In experiments on ZrSiO4 (I41/amd), the band gap is 7.1 eV (estimate from synchrotron-excited luminescence spectra). Calculations on zircon-type ZrSiO₄ with HISS yield a computed electronic band gap at the HISS level of 7.43 eV and a computed HISS minimum direct gap minus fundamental gap of 0.31 eV.
Calculations on RbAgCl₂ (R-3m, No. 166) with HISS yield a computed electronic band gap at the HISS level of 5.56 eV and a computed HISS minimum direct gap minus fundamental gap of 0.40 eV.